| Compound | Symmetry | System | Theory | Result | measured |
|---|---|---|---|---|---|
| InGa2PSb2 | P3m1 | Zn incorporated on the Ga sublattice (site 1 of 4), 1 out of 12 | r²SCAN | cell length a 4.237 Å; c lattice constant 21.40 Å; mean distance between the dopant and its 4 nearest neighbours 2.528 Å; relative change in mean atomic volume -0.694 % | - |
| scheelite lanthanum orthoniobate | - | Rh incorporated on the Nb sublattice, 1 out of 8 | r²SCAN | cell length a 5.398 Å; c lattice constant 11.65 Å; mean distance between the dopant and its 4 nearest neighbours 1.843 Å; relative change in mean atomic volume -0.067 % | - |
| LaGaBi2 | P6/mmm | Ge substituting for Bi (next to 4 Bi and 4 La), 1 in 24 | r²SCAN | cell length a 13.64 Å; c lattice constant 4.382 Å; mean distance between the dopant and its 8 nearest neighbours 3.257 Å; relative change in mean atomic volume -0.837 % | - |
| Ta3NbMo2 | P4/mmm | - | r²SCAN | cell length a 3.229 Å; c lattice constant 9.841 Å | - |
| chalcopyrite MgSiAs2 | I-42d | - | HSE | cell length a 5.920 Å; c lattice constant 10.69 Å | a = 5.908, c = 10.6 Å |
| Ca2Pt4GaSi3 | C222 | - | GGA-PBEsol | cell length a 5.886 Å; cell length b 5.889 Å; c lattice constant 10.05 Å | - |
| NaZnSeH | R-3m | - | r²SCAN | cell length a 3.957 Å; c lattice constant 32.31 Å | - |
| Cd2Hg2STe3 | R3m | Se substituting for S, 1 in 4 | r²SCAN | cell length a 4.549 Å; c lattice constant 44.37 Å; mean distance between the dopant and its 4 nearest neighbours 2.743 Å; relative change in mean atomic volume 0.714 % | - |
| Ti4GaC3 MAX phase | - | N incorporated on the C sublattice (site 2 of 2), 5.56% N doping | r²SCAN | cell length a 3.077 Å; c lattice constant 23.13 Å; mean distance between the dopant and its 6 nearest neighbours 2.140 Å; relative change in mean atomic volume -0.407 % | - |
| Sr2ScBiO6 | P21/c | - | r²SCAN | cell length a 5.785 Å; cell length b 5.827 Å; c lattice constant 10.03 Å | a = 5.785, b = 5.785 Å (powder X-ray and electron diffraction, on the paper's own axes) |
| β-gallium sesquiselenide | - | - | HSE | cell length a 6.745 Å; cell length b 11.87 Å; c lattice constant 6.705 Å | a = 6.661, b = 11.652, c = 6.649 Å (X-ray powder diffraction, on the paper's own axes) |
| SeS2 | P1 | Ga substituting for Se (site 1 of 2), 1 in 12 | rVV10 | cell length a 4.429 Å; cell length b 6.314 Å; c lattice constant 6.160 Å; mean distance between the dopant and its 2 nearest neighbours 2.518 Å; relative change in mean atomic volume -1.443 % | - |
| RaB2PbO6 | R-3 | Zn substituting for B, 1 in 8 | r²SCAN | cell length a 5.171 Å; c lattice constant 18.66 Å; mean distance between the dopant and its 3 nearest neighbours 1.914 Å; relative change in mean atomic volume 1.110 % | - |
| HfZrNb2Sn2 | Fmm2 | - | r²SCAN | cell length a 5.729 Å; cell length b 5.735 Å; c lattice constant 15.39 Å; density ρ 9.101 g/cm3; mean nearest-neighbour distance 2.894 Å; average distance d_avg from Nb to the 8 nearest atoms 2.901 Å | - |
| silver orthothiophosphate | Pmn21 | Zr incorporated on the Ag sublattice (site 1 of 2), 1 out of 12 | HSE | cell length a 7.648 Å; cell length b 6.804 Å; c lattice constant 6.897 Å; mean distance between the dopant and its 4 nearest neighbours 2.484 Å; relative change in mean atomic volume 1.986 % | - |
| hexagonal barium metatitanate | P63/mmc | Bi incorporated on the Ti sublattice (site 1 of 2), 1 out of 6 | r²SCAN | cell length a 5.807 Å; c lattice constant 14.32 Å; mean distance between the dopant and its 6 nearest neighbours 2.194 Å; relative change in mean atomic volume 5.523 % | - |
| In4Ga2P3Sb3 | P1 | Al incorporated on the In sublattice (site 2 of 2), 1 out of 8 | r²SCAN | cell length a 6.036 Å; cell length b 6.073 Å; c lattice constant 9.496 Å; mean distance between the dopant and its 4 nearest neighbours 2.562 Å; relative change in mean atomic volume -1.649 % | - |
| CsKCd2Sb2 | P-3m1 | Ag incorporated on the Cd sublattice, 1 out of 8 | r²SCAN | cell length a 4.822 Å; c lattice constant 11.15 Å; mean distance between the dopant and its 3 nearest neighbours 2.739 Å; relative change in mean atomic volume -0.513 % | - |
| Na6FeS4 | P63mc | - | GGA-PBEsol | cell length a 8.842 Å; c lattice constant 6.844 Å | a = 8.95, c = 6.91 Å |
| CaCuAs | P63/mmc | - | r²SCAN | cell length a 4.157 Å; c lattice constant 7.950 Å | a = 4.184 Å (X-ray diffraction) |
| AuCuSn2 | P1 | Ge incorporated on the Sn sublattice (site 3 of 6), 1 out of 12 | GGA-PBEsol | cell length a 4.169 Å; cell length b 5.283 Å; c lattice constant 11.16 Å; mean distance between the dopant and its 6 nearest neighbours 2.703 Å; relative change in mean atomic volume -1.331 % | - |
| HfNi4Al3 | R-3m | Ga substituting for Al (8-fold site), 1 in 12 | r²SCAN | cell length a 4.151 Å; c lattice constant 20.67 Å; mean distance between the dopant and its 8 nearest neighbours 2.513 Å; relative change in mean atomic volume 0.135 % | - |
| LaRhAgGa2 | Cmme | Au incorporated on the Ag sublattice, 1 out of 6 | r²SCAN | cell length a 6.183 Å; cell length b 6.193 Å; c lattice constant 10.42 Å; mean distance between the dopant and its 5 nearest neighbours 2.616 Å; relative change in mean atomic volume -0.226 % | - |
| SnGeBi4Te8 | Cm | - | r²SCAN+D3(BJ) | cell length a 28.55 Å; cell length b 4.360 Å; c lattice constant 7.557 Å; density ρ 7.259 g/cm3; mean nearest-neighbour distance 3.022 Å; cell angle beta (conventional cell) 95.09 degrees | - |
| Nb5Ru | C2/m | Ta incorporated on the Nb sublattice (site 1 of 3), 1 out of 20 | GGA-PBEsol | cell length a 4.560 Å; cell length b 13.69 Å; c lattice constant 3.213 Å; mean distance between the dopant and its 8 nearest neighbours 2.781 Å; relative change in mean atomic volume 0.003 % | - |
| In4NP2As | P1 | Fe incorporated on the In sublattice (site 3 of 4), 1 out of 16 | r²SCAN | cell length a 4.024 Å; cell length b 6.963 Å; c lattice constant 6.998 Å; mean distance between the dopant and its 4 nearest neighbours 2.259 Å; relative change in mean atomic volume -1.752 % | - |
| BaSnZnSb2 | Cc | - | r²SCAN | cell length a 4.757 Å; cell length b 17.85 Å; c lattice constant 7.492 Å | - |
| WMoS2Te2 | - | As incorporated on the S sublattice (next to 1 Mo and 2 W) in a sheet, 1 out of 12 | r²SCAN | cell length a 3.383 Å; cell length b 5.859 Å; z_max − z_min of the atomic positions 3.479 Å; mean distance between the dopant and its 3 nearest neighbours 2.537 Å; ΔA_atom/A_atom 0.957 % | - |
| Hf4Co7Ge6 | Im-3m | vanadium incorporated on the Co sublattice (6-fold site), 7.14% V doping | r²SCAN | cell length a 7.804 Å; mean distance between the dopant and its 6 nearest neighbours 2.521 Å; relative change in mean atomic volume 0.946 % | - |
| LaYS2 | R-3m | - | r²SCAN | cell length a 3.997 Å; c lattice constant 20.14 Å | - |
| Mo2S3Te | Cm | - | HSE06+D3 | cell length a 13.19 Å; cell length b 3.223 Å; c lattice constant 5.547 Å; density ρ 5.903 g/cm3; mean nearest-neighbour distance 2.431 Å; average distance d_avg from Te to the 3 nearest atoms 2.686 Å | - |
| Ti4AuIn3 | P4/mmm | Zn incorporated on the In sublattice (site 2 of 2), 1 out of 12 | r²SCAN | cell length a 2.960 Å; c lattice constant 16.57 Å; mean distance between the dopant and its 12 nearest neighbours 2.932 Å; relative change in mean atomic volume -1.224 % | - |